DFT results

crystal  space group  case  method  remark  result  lab value
Sr3Ga2SnPb  Imm2, #44  using the Sr3Ga2SnGe cell parameters  r2SCAN  -  average DOS within approximately ±0.2 eV of the Fermi level 0.259 states/eV per atom  -
AgNi2Ga  P4/mmm, #123  using the PdNi2Ga cell parameters  HSE06  doubtful: it relaxed to a cell whose proportions differ from the given one's by over 8%  average DOS within approximately ±0.2 eV of the Fermi level 0.334 states/eV per atom; spin polarization ratio near the Fermi energy -19.33 %; largest atomic spin magnetic moment 0.285 μB  -
Zr3Cu3SiGe2  P-62m, #189  -  HSE06  -  average DOS within approximately ±0.2 eV of the Fermi level 0.411 states/eV per atom  -
VPd7  I4/mmm, #139  -  r2SCAN  -  average DOS within approximately ±0.2 eV of the Fermi level 0.882 states/eV per atom  -
Ta5Si  Cmmm  -  PBEsol  -  average DOS within approximately ±0.2 eV of the Fermi level 0.757 states/eV per atom; direction-averaged ωp 3.808 eV; direction-averaged ρλ 13.94 10⁻¹⁶ Ω m²  -
ordered In0.5GaAl0.5NAs  Pm, #6  -  LDA  -  average DOS within approximately ±0.2 eV of the Fermi level 0.171 states/eV per atom  -
Sr2CuO4  I4/mmm, #139  -  PBEsol+D3(BJ)  -  average DOS within approximately ±0.2 eV of the Fermi level 0.599 states/eV per atom  -
Ni2Pt2Al  C2/m  -  PBEsol  -  average DOS within approximately ±0.2 eV of the Fermi level 1.149 states/eV per atom; G_VRH 71.95 GPa; Hill Young's modulus EH 195.4 GPa; polycrystalline Poisson's ratio ν (Hill average) 0.358; longitudinal sound velocity vl (polycrystalline) 4.857 km/s; aggregate shear-wave velocity VS 2.284 km/s  -
WC-type molybdenum mononitride  -  [11-20]–[0001] shear strain: +3.6%  r2SCAN  -  average DOS within approximately ±0.2 eV of the Fermi level 0.545 states/eV per atom; mean Fermi speed 6.168 10⁵ m/s; strain energy per atom 4.708 meV/atom; shearing stress 4.451 GPa  -
LaAgZn2  F-43m, #216  using the ScAgZn2 cell parameters  HSE06  -  average DOS within approximately ±0.2 eV of the Fermi level 0.257 states/eV per atom; mean Fermi speed 6.223 10⁵ m/s  -
MoAs2 (molybdenum diarsenide)  C2/m, #12  [001]–[010] shear strain: +4.5%  HISS  -  average DOS within approximately ±0.2 eV of the Fermi level 0.126 states/eV per atom; strain energy per atom 6.833 meV/atom; shearing stress 2.981 GPa  -
MgLaCu2  Fm-3m, #225  (111)-plane biaxial strain: +3.6%  HSE12s  -  average DOS within approximately ±0.2 eV of the Fermi level 0.740 states/eV per atom; mean Fermi speed 4.139 10⁵ m/s; mean in-plane stress (negative in compression) 2.214 GPa  -
V2Sn  I4/mmm  -  r²SCAN-L  -  average DOS within approximately ±0.2 eV of the Fermi level 0.682 states/eV per atom; mean Fermi speed 3.151 10⁵ m/s  -
TaPd2  Immm, #71  -  HSE06  -  average DOS within approximately ±0.2 eV of the Fermi level 0.455 states/eV per atom; mean Fermi speed 6.085 10⁵ m/s  -
LuTi2InC  P4/mmm, #123  -  LDA  -  average DOS within approximately ±0.2 eV of the Fermi level 0.717 states/eV per atom  -
DyRuAsO  P4/nmm  -  r2SCAN  -  average DOS within approximately ±0.2 eV of the Fermi level 0.951 states/eV per atom; spin polarization ratio near the Fermi energy -74.63 %; largest atomic spin magnetic moment 4.748 μB  DyRuAsO (Pmmn): ordered moment = 7.6 μB (polycrystal, for Dy, 1.5 K, neutron powder diffraction)
AgCuZn2  P4/mmm  -  HLE17  -  average DOS within approximately ±0.2 eV of the Fermi level 0.236 states/eV per atom; mean Fermi speed 12.64 10⁵ m/s  -
LaZnSn2  P4/nmm, #129  -  optB88-vdW+U  -  average DOS within approximately ±0.2 eV of the Fermi level 0.458 states/eV per atom  -
ordered In0.25Ga0.75P0.25Sb0.75  P3m1, #156  uniaxial strain ∥ [1-100]: -1%  PBEsol+D3(BJ)  -  average DOS within approximately ±0.2 eV of the Fermi level 0.081 states/eV per atom  -
Ta5Nb  P4/mmm, #123  -  LDA  -  average DOS within approximately ±0.2 eV of the Fermi level 1.365 states/eV per atom  -
Nb3Pt4  I4/mmm  -  r2SCAN  -  average DOS within approximately ±0.2 eV of the Fermi level 0.576 states/eV per atom  -
Pt2Mo-type VNi2  -  (001)-plane biaxial strain: -2.4%  r²SCAN-L  -  average DOS within approximately ±0.2 eV of the Fermi level 0.795 states/eV per atom; mean Fermi speed 3.661 10⁵ m/s  -
MoZrCrRu  P4mm, #99  -  HSE06  -  average DOS within approximately ±0.2 eV of the Fermi level 0.336 states/eV per atom; mean Fermi speed 4.359 10⁵ m/s  -
zinc-blende titanium mononitride  -  -  HSE06  -  average DOS within approximately ±0.2 eV of the Fermi level 0.282 states/eV per atom; mean Fermi speed 7.385 10⁵ m/s  -